* Ge<sub>5</sub>SiN<sub>8</sub> in I-4, under biaxial strain of -4.5% in the (100) plane: PET-OMAD-S+D3(BJ) (machine-learned potential) atomic volume 10.4 Å³/atom
* ZnCdS<sub>2</sub> in P3m1: WC atomic volume 21.8 Å³/atom
* GaP in R-3m: DFT-PBE electron effective mass 0.28 m₀ [measured: GaP (zincblende, F-43m): electron mass = 0.35 m_e]
* HfSTe in P6<sub>3</sub>mc: PBE+D3(BJ) atomic volume 25.2 Å³/atom
* In<sub>2</sub>TeO<sub>3</sub> in Pma2: rev-vdW-DF2 theoretical density 5.251 g/cc, average nearest-neighbor distance ⟨d<sub>NN</sub>⟩ 2.102 Å, a 10.94 Å, b lattice parameter 6.557 Å, unit cell dimension c 3.573 Å, average nearest-neighbor distance at the 6-coordinate In site 2.885 Å
* H<sub>2</sub>PbCo<sub>2</sub>As<sub>2</sub>O<sub>10</sub> in C2/m: DFT-PBE formation energy per atom -1.11 eV atom⁻¹
* Hg2Cd2SeSTe2 in Pmm2, orthorhombic, -0.5% equibiaxial strain in (001): DFT (LDA) atomic volume 29.5 Å³/atom
* α-Bi2O3 in P21/c: CHGNet 0.3.0+D3(BJ) (machine-learned potential) (remark: doubtful: it relaxed to a cell whose proportions differ from the given one's by over 8%) atomic volume 16.1 Å³/atom [measured: volume = 16.47 Å³/atom (diffraction)]
* KBiCrO3 in Imm2: DFT-PBE (remark: doubtful: it includes the strain energy of another functional's geometry) formation energy per atom -1.23 eV atom⁻¹
* Al<sub>3</sub>PAsSb in Cm: GW (G0W0 from PBE) calculated energy band gap 1.53 eV
* rock-salt GeS in Fm-3m: DFT-PBEsol v<sub>L</sub> (polycrystal) 5.618 km s⁻¹, transverse wave speed c<sub>T</sub> in a polycrystalline solid 3.438 km s⁻¹, Debye temperature from elastic constants 423.4 K
* ZnGaInO<sub>4</sub> in R3m, +1.5% uniaxial deformation along [1-100], cell otherwise fixed: DFT-PBE average nearest-neighbor distance ⟨d<sub>NN</sub>⟩ 2.020 Å, shortest Zn–neighbor distance in the first coordination shell 2.011 Å, distance from Zn to its farthest first-shell neighbor 2.037 Å